DFT results

PET-OMat-S (machine-learned potential) gives Co6ZnGaGe4 in P6/mmm a frequency of the lowest Γ-point optical mode (negative values denote imaginary frequencies) of 82.62 1/cm.
SG4 predicts that Ti3MoCu2 in P4/mmm has a volume per atom of 15 Å3/atom.
r²SCAN gives SrCdSbH in P3m1 a heat of formation of -0.7 eV atom⁻¹.
LDA gives Ti3Ag in P4/mmm (remark: doubtful: it includes the strain energy of another functional's geometry) a heat of formation of 0.0 eV atom⁻¹.
r²SCAN+rVV10 predicts that HfV3Ga2N2 in P3m1 (remark: doubtful: it includes the strain energy of another functional's geometry) has a heat of formation of -1.0 eV atom⁻¹.
r²SCAN+SOC predicts that LaGa2Ge2 in P-3m1 has a heat of formation of -0.5 eV atom⁻¹.
GGA-PBEsol gives MgSc2O4 in Imma (remark: doubtful) a hole conductivity effective mass (directional harmonic mean) of 2.792 m_0.
r²SCAN predicts that SrLa in P-3m1 has a volume per atom of 46 Å3/atom.
HSE gives Sc2GaAlN4 in P4/mmm (-1.2% biaxial strain in the (001) plane) a volume per atom of 10 Å3/atom.
PET-OMat-S (machine-learned potential) gives BaIr2BAs in I4mm a bulk modulus of 81 GPa.
r²SCAN+rVV10 predicts that AgBSe2 in C2/c (remark: doubtful: it relaxed to a cell whose proportions differ from the given one's by over 8%) has a volume per atom of 20 Å3/atom.
B1WC gives InAl2As2Sb in Pm a calculated minimum direct band gap of 0.993 eV.
r²SCAN gives CaPr2S3 in P-3m1 a N(E) within ~0.2 eV of E_F of 1.512 states/eV per atom, a near-E_F spin polarization of 87.22 % and a highest spin magnetic moment among all atomic sites of 2.398 Bohr magnetons.
r²SCAN gives ScGe2SbS5 in Cm a volume per atom of 23 Å3/atom.
r²SCAN gives Hg4Zn2S3Se3 in P3m1 (-1.5% biaxial strain in the (0001) plane) an energy relative to the unstrained structure of 3.176 meV/atom and a mean in-plane stress (negative in compression) of -1.348 GPa.
PET-OMat-S+D3(BJ) (machine-learned potential) predicts that TiSe2I2 in C2/m has a frequency of the lowest Γ-point optical mode (negative values denote imaginary frequencies) of 50.34 1/cm.
HISS predicts that TiMnRhGe in F-43m has a volume per atom of 13 Å3/atom.
r²SCAN gives Li2MgSnSe4 in I-4 a volume per atom of 26 Å3/atom.
GGA-PBEsol predicts that MgZn2In2O6 in R3m (-1% biaxial strain in the (11-20) plane) has a calculated minimum direct band gap of 1.044 eV.
B3LYP gives stannite Cu2ZnSiTe4 in I-42m a calculated minimum direct band gap of 1.260 eV. Experimentally, it has a band gap of 1.47 eV (stannite, 300 K, direct).
r²SCAN predicts that wurtzite ZnO in P63mc (+0.8% biaxial strain in the (11-20) plane) has an energy relative to the unstrained structure of 1.113 meV/atom and a mean in-plane stress (negative in compression) of 1.550 GPa.
HSE predicts that BaCl2 in P-62m has a calculated electronic band gap of 5.8 eV.
HLE17 gives AlB2-type VB2 in P6/mmm (+4.5% shear strain between [0001] and [1-100]) a N(E) within ~0.2 eV of E_F of 0.428 states/eV per atom and an average Fermi velocity of 4.307 10⁵ m/s.
GGA-PBEsol gives SrIrGe3 in Fmm2 a volume per atom of 20 Å3/atom.
GGA-PBEsol gives MoNi3 in Pmmm (remark: doubtful) a λ_e-ph of 0.374.
rVV10 gives TiMoReS6 in Cm (at 1.5 GPa) a N(E) within ~0.2 eV of E_F of 0.204 states/eV per atom.
GGA-PBEsol predicts that NaBTiO4 in I-4 has a Voigt–Reuss–Hill shear modulus of 33.54 GPa, a Young's modulus (Voigt–Reuss–Hill average) of 84.94 GPa, a single-crystal elastic constant C11 of 112.4 GPa, a single-crystal elastic constant C12 of 27.77 GPa and a single-crystal elastic constant C13 of 39.29 GPa.
r²SCAN predicts that Ba4SiGeS4Se4 in Pm has a static k value of 12.
WC gives Fe2Co3Ge in P-3m1 (-2% uniaxial strain along [0001]) a magnetic moment per atom of 1.6 Bohr magnetons per atom.
r²SCAN+D3(BJ)+SOC predicts that BaHgSe2 in Amm2 (+2% uniaxial strain along [100], other dimensions held) has an energy relative to the unstrained structure of 2.515 meV/atom and a σ_uniaxial (tensile > 0) of 1.280 GPa.
GGA-PBEsol gives BaNiSe3 in P63/mmc (remark: doubtful) a lattice parameter a of 6.563 Å.
LDA gives open-framework Si (Si24) in Cmcm (-1% biaxial strain in the (010) plane) a volume per atom of 21 Å3/atom. In the lab, unstrained Si (Fd-3m) shows a volume of 20.02 Å³/atom (diffraction).